Computed values

r2SCAN run on tetragonal MgAg5Al2 (space group I4/mmm, tetragonal) finished: degree of current spin polarization (negative when minority-spin dominated) = 0.00 %, ω_p,min over all directions = 7.17 eV, maximum directional plasma frequency ω_p,max = 7.65 eV, ρλ product = 11.7 10⁻¹⁶ Ω m², ρλ along the best axis = 10.9 10⁻¹⁶ Ω m², resistivity times electron mean free path along the axis where the product is largest = 12.2 10⁻¹⁶ Ω m²
PBEsol run on orthorhombic Cu3PS4 (space group Pmn2_1, orthorhombic) finished: calculated minimum vertical gap between the valence and conduction bands = 1.07 eV
r2SCAN run on cubic Ti3Ga2N (space group P4_132, cubic) finished: shear modulus = 109 GPa, Young's modulus E = 269 GPa
r2SCAN run on HfVMo (space group Imma), (121) surface finished: E_vac − E_F = 3.86 eV
r2SCAN run on orthorhombic NaZnAl (space group Pnma, orthorhombic) finished: shear modulus = 29 GPa, Young's modulus E = 71 GPa
r2SCAN run on cubic Ti3NbC4 (space group Pm-3m, cubic) finished: degree of current spin polarization (negative when minority-spin dominated) = 0.00 %, ω_p,min over all directions = 5.03 eV, maximum directional plasma frequency ω_p,max = 5.03 eV, ρλ product = 13.2 10⁻¹⁶ Ω m², ρλ along the best axis = 13.2 10⁻¹⁶ Ω m², resistivity times electron mean free path along the axis where the product is largest = 13.2 10⁻¹⁶ Ω m²
r2SCAN run on triclinic Ag5In2Cl12 (space group P-1, triclinic) (remark: the magnetic order is undecided) finished: maximum magnetic moment on an individual atom = 0.20 μ_B, volume magnetization μ_0M = 0.00 T, ferromagnetic stabilization energy relative to the lowest competing magnetic order = -1 meV per magnetic atom
r2SCAN run on tetragonal Nb4ZnSi (space group P4/mcc, tetragonal) finished: density = 7.80 g/cm^3, ΔE vs. competing phases = 48 meV per atom, atomization energy per atom = 5.66 eV/atom, DOS(E_F) = 0.64 per eV per atom
r2SCANh run on tetragonal BeCdSn2P4 (space group I-4, tetragonal) finished: optical permittivity ε_opt = 9.60, frequency of the lowest Γ-point optical mode = 84 1/cm, highest phonon frequency at Γ with the non-analytical term correction = 534 1/cm
r2SCAN run on Cr3MnAl2 (space group P4/mmm) finished: magnetic moment per atom = 0.96 μB per atom
r2SCAN+rVV10 run on orthorhombic BaIn (space group Cmcm, orthorhombic) finished: plasma frequency along the a axis = 0.33 eV, Drude plasma frequency for E ∥ b = 0.45 eV, ω_p,c = 0.38 eV, maximum directional plasma frequency ω_p,max = 0.45 eV
harmonic phonons in HSE06 (as a correction to r2SCAN's) run on orthorhombic Li2MgGeO4 (space group Pmn2_1, orthorhombic) finished: ⟨ω_ph⟩ (HSE06) = 425 1/cm, vibrational zero-point energy (ZPE) with the HSE06 hybrid functional = 79.0 meV per atom, HSE06 frequency of the lowest cell-doubling zone-boundary mode (imaginary modes shown as negative) = 83 1/cm, maximum phonon frequency (HSE06) = 833 1/cm, one-dimensional root-mean-square displacement of germanium at 0 K (HSE06) = 0.0357 Å, HSE06-calculated mean force constant of the germanium sublattice = 618 N/m
r2SCAN run on rhombohedral Mo2O3 (space group R-3c, rhombohedral) finished: frequency of the lowest Γ-point optical mode = 237 1/cm, ω_max(Γ) without LO-TO splitting = 721 1/cm
the Boltzmann equation for a metal (r2SCAN, scaled by Ziman's formula, with PBEsol's spin-orbit correction) run on TaW (space group Pm-3m) finished: electrical resistivity due to phonon scattering at 77 K in the Ziman approximation, using r2SCAN with any correction for spin-orbit interaction = 1.08 μΩ-cm
Boltzmann equation in r2SCAN+rVV10 run on chalcopyrite CuInTe2, temperature: 300 finished: isotropically averaged lattice contribution to the thermal conductivity at 300 K (vdW-corrected r2SCAN) = 8.17 W/mK, 300 K lattice thermal conductivity (LTC) in the lowest-κ direction from r2SCAN Boltzmann transport calculations = 8.08 W/mK, ratio of κ_L in the most conductive direction to that in the least conductive at 300 K (Boltzmann transport, r²SCAN) = 1.02, mean fractional phonon linewidth at T = 300 K from r²SCAN Boltzmann transport calculations = 1.40 %, proportion of κ_L due to wave-like phonon tunnelling at 300 K (Boltzmann equation, r2SCAN) = 2.00 %; vs expt.: thermal conductivity = 4.9 W/(m K) (chalcopyrite, 300 K)
r2SCAN run on cubic Ca6SiO8 (space group Fm-3m, cubic) finished: shear modulus = 80 GPa, Young's modulus E = 197 GPa
r2SCAN run on SrBON (space group P21/c) finished: average volume per atom = 12.8 A^3/atom; vs expt.: volume = 12.76 Å³/atom (diffraction)
r2SCAN run on LaTiSbO6 (space group P312) finished: lattice contribution to the thermal conductivity at 300 K, maximized over direction (Boltzmann equation, r2SCAN functional) = 5.30 W/mK
r2SCAN+U run on tavorite Fe(SO4)F (space group C2/c, monoclinic) finished: E_f = -1.81 eV/atom
r2SCAN, at 300 K with vibrations run on tetragonal GeSiO4 (space group I-4, tetragonal) finished: vibrationally corrected r²SCAN volume at 300 K = 15.44 A^3/atom
r2SCANh, of the electrons alone, at long wavelengths run on monoclinic Cu2CdSiTe3S (space group Cm, monoclinic) finished: birefringence δ = 0.125, refractive index n = 2.926
r2SCAN run on orthorhombic SrZn4Ge2 (space group Cmmm, orthorhombic) finished: E_f = -0.26 eV/atom
r2SCAN run on cubic Ga8SbAs7 (space group F-43m, cubic) finished: lattice contribution to the thermal conductivity at 300 K, maximized over direction (Boltzmann equation, r2SCAN functional) = 28.13 W/mK, r2SCAN gain in phonon thermal conductivity at 300 K with all elements monoisotopic = 2.26 %
r2SCAN run on cubic BaNbS3 (space group Pm-3m, cubic), (100) face finished: γ_surf = 0.53 J/m2